First-principles data

Q: What does HSE12s give for Ti2GeC in R3m?
A: The volume per atom is 13 Å^3/atom.

Task: estimate the rSCAN result for zinc-blende AlP in F-43m (+2% uniaxial strain along [110]).
Answer: volume per atom 21 Å^3/atom

Task: estimate the HSE06 result for K2HgSiSe4 in I-42m.
Answer: volume per atom 28 Å^3/atom

Task: estimate the r2SCAN result for Ta3TiCo2 in Fmm2.
Answer: volume per atom 15 Å^3/atom

Task: estimate the SevenNet-0 (machine-learned potential) result for calcium indate (CaIn2O4) in Fd-3m (biaxial ε∥ = -3.6%, (001) plane).
Answer: volume per atom 14 Å^3/atom

Task: estimate the MACE-MPA-0 (machine-learned potential) result for ZnMoO4 in P2/c (+3% uniaxial strain along [001]).
Answer: volume per atom 12 Å^3/atom
Experiment gives unstrained ZnMoO4 (P-1) a volume of 14.27 Å³/atom (diffraction).

Q: What does PBEsol give for Ba4SbTe2I in I4/mmm?
A: The volume per atom is 42 Å^3/atom.

Q: What does r2SCAN give for gallium niobate (GaNbO4) in Pnc2?
A: The volume per atom is 11 Å^3/atom.
As measured, GaNbO4 (C2) has a volume of 12.59 Å³/atom (diffraction).

Q: What does PET-OMat-S (machine-learned potential) give for Rb2SCl6 in Fm-3m?
A: The volume per atom is 30 Å^3/atom.

Q: What does AM05 give for In3GaSbAs3 in Amm2 (biaxial ε∥ = +3.6%, (100) plane)?
A: The volume per atom is 30 Å^3/atom.

Task: estimate the PBEsol result for W2TaMo3 in Cmm2.
Answer: volume per atom 16 Å^3/atom

Task: estimate the HSE06 result for delta-Al3Ni2 in P-3m1.
Answer: volume per atom 14 Å^3/atom

Task: estimate the r2SCAN result for CrMo2Si in Ama2.
Answer: volume per atom 14 Å^3/atom

Q: What does vdW-DF3-opt1 give for stannite silver zinc tin sulfide (biaxial ε∥ = +1%, (110) plane)?
A: The volume per atom is 23 Å^3/atom.

Q: What does LDA give for Ge4Sn in C2/m?
A: The volume per atom is 24 Å^3/atom.

Q: What does HSE06 give for Pb4SnSTe4 in R-3m (biaxial ε∥ = +2%, (10-10) plane)?
A: The volume per atom is 33 Å^3/atom.